| Compound | Space group | System | Method | Remark | Result | experiment |
|---|---|---|---|---|---|---|
| Nb3TaC2N2 | Pmm2, No. 25 | (001) biaxial strain, ε = +1% | PET-OMAD-S (machine-learned potential) | - | V/N 11 Å³/atom | - |
| Ni6PtFe | P4/mmm, No. 123 | (001) biaxial strain, ε = +4.5% | PET-OMat-S (machine-learned potential) | - | V/N 12 Å³/atom | - |
| WC-type NbN | - | (0001) biaxial strain, ε = -1.5% | r2SCAN | - | V/N 11 Å³/atom | unstrained NbN (P-6m2): volume = 10.44 Å³/atom (diffraction) |
| MnCrP2S6 | C2, No. 5 | - | r2SCAN | - | total magnetic moment per atom 0.7 Bohr magnetons per atom | - |
| rutile-type CaBr2 | - | - | PW91 | - | theoretical bandgap energy 4.4 eV | - |
| MgGeO3 | R32, No. 155 | pressure: 2 GPa | PBE | - | theoretical smallest valence-to-conduction band gap at the same k-point 2.924 eV | MgGeO3 (Pbca) at ambient pressure: optical gap = 5.68 eV (polycrystal, 295 K, diffuse reflectance) |
| LaCeB8C4 | I4/mmm | - | PET-OMat-S (machine-learned potential) | without LO-TO splitting | highest phonon wavenumber at q = 0 (without LO–TO splitting) 1328 cm⁻¹ | - |
| rutile MnF2 | P4_2/mnm, No. 136 | (001) biaxial strain, ε = +3.6% | MACE-MPA-0 (machine-learned potential) | not the ground state; without LO-TO splitting | highest phonon wavenumber at q = 0 (without LO–TO splitting) 344 cm⁻¹ | unstrained MnF2 (rutile, antiferromagnetic, P42/mnm): highest zone-centre phonon = 480.5 cm⁻¹ (5 K, Raman scattering) |
| NaLaZr2O6 | Pmma | Pmma order with 67% unlike pairs | WC | - | directionally averaged hole effective mass (harmonic mean) 1.826 m_0 | - |
| GaN | - | - | PBE | - | lowest optical phonon frequency at Γ (imaginary shown as negative) 136.0 cm⁻¹; average electronic part of the relative permittivity 5.960; mean long-wavelength refractive index 2.441 | electronic permittivity = 5.35 (hexagonal, 298 K), refractive index = 2.5 (298 K) |
| HfGeO4 | P-4m2, No. 115 | - | HSE06 | - | theoretical smallest valence-to-conduction band gap at the same k-point 2.487 eV | - |
| ZnTe | F-43m | - | PBE+D2 | - | average electronic part of the relative permittivity 8.902; mean long-wavelength refractive index 2.984; signed birefringence (nε − nω) 0.000 | electronic permittivity = 7.28 (sphalerite), refractive index = 3.01 (cubic, point group -43m, single crystal, at 616 nm) |
| TaBi2SbO8 | Cm, No. 8 | +1.5% biaxial strain in (010), no Poisson relaxation | PBEsol | - | average distance from each atom to its closest neighbor 2.026 Å; shortest bond length from O to its first coordination sphere 1.887 Å; distance from oxygen to the furthest atom in its first coordination sphere 2.380 Å | - |
| MnBaSe2 | R-3m, No. 166 | pressure: 6 GPa | revPBE | - | highest spin magnetic moment among all atomic sites 4.305 Bohr magnetons | - |
| TiSi3O8 | I-42d, No. 122 | ordered I-4 structure | MACE-MPA-0 (machine-learned potential) | - | energy relative to the P-4m2 ordering -13.97 meV per atom | - |
| Ba2TiSnO6 | P4/mmm | +2% uniaxial strain along [001] | LDA (VWN) | - | theoretical bandgap energy 2.3 eV | - |
| LuYO3 | P3m1, No. 156 | (0001) biaxial strain, ε = +2.4% | revTPSS | - | strain energy 12.80 meV per atom; mean in-plane stress σ∥ (positive = tensile) 6.413 GPa | - |
| In2PI | P-6m2, No. 187 | pressure: 1 GPa | HSE06@PBE | - | theoretical bandgap energy 0.7 eV | - |
| pyrite-type SnO2 | Pa-3 | at 8 GPa | optB88-vdW | - | theoretical bandgap energy 0.5 eV | SnO2 (P42/mnm): band gap = 3.5 eV (n-type electrode) |
| MnFe2Co | Cmmm | - | MEAM (force field) | - | V/N 12 Å³/atom | - |
| AuIn2Sn2 | Aea2 | +4.5% biaxial strain in the (001) plane | RPBE | - | density of states within about 0.2 eV of the Fermi energy 0.379 states/eV per atom | - |
| Nb3Ta2C5 | P-6m2, No. 187 | using the Ta2Nb3N5 cell parameters | PBEsol | - | average distance from each atom to its closest neighbor 2.214 Å; average C-site bond length (6 nearest neighbors) 2.216 Å | - |
| MoNbS4 | - | two-dimensional crystal, uniaxially strained in-plane by +1%, normal to a shortest lattice vector | LDA | - | density of states within about 0.2 eV of the Fermi energy 0.487 states/eV per atom | - |
| NbBiK2O6 | P4/mmm, No. 123 | - | PBE | doubtful | density of states within about 0.2 eV of the Fermi energy 0.134 states/eV per atom | - |
| V2Sr3O8 | R-3m, No. 166 | -1.2% [0001] uniaxial strain | PBEsol | - | lowest optical phonon frequency at Γ (imaginary shown as negative) -80.41 cm⁻¹; average electronic part of the relative permittivity 3.918; mean long-wavelength refractive index 1.979; signed birefringence (nε − nω) 0.014 | - |
| In4Se3S | P3m1, No. 156 | [11-20]–[0001] shear strain: +2.25% | LDA | - | theoretical bandgap energy 0.3 eV | - |
| In2SeS | P3m1 | - | LDA | - | V/N 26 Å³/atom | - |
| Mn3RuS8 | R-3, No. 148 | - | PBE | - | V/N 15 Å³/atom | - |
| TiSiTaC3 | C222_1, No. 20 | - | PET-OMAD-S (machine-learned potential) | - | transverse elastic wave velocity in the polycrystal 3.226 km/s; ΘD (elastic) 466.0 K | - |
| Pb3S2Se | P2/m | - | r2SCAN | doubtful | directionally averaged hole effective mass (harmonic mean) 0.118 m_0 | - |
| ZrTiS4 | P-4m2 | - | PBEsol | - | ΔEf -1.2 eV atom⁻¹ | - |
| AlNbN2 | P-3m1, No. 164 | (0001) biaxial strain, ε = -1.2% | LDA | - | density of states within about 0.2 eV of the Fermi energy 0.236 states/eV per atom; strain energy 5.971 meV per atom; mean in-plane stress σ∥ (positive = tensile) -8.584 GPa | - |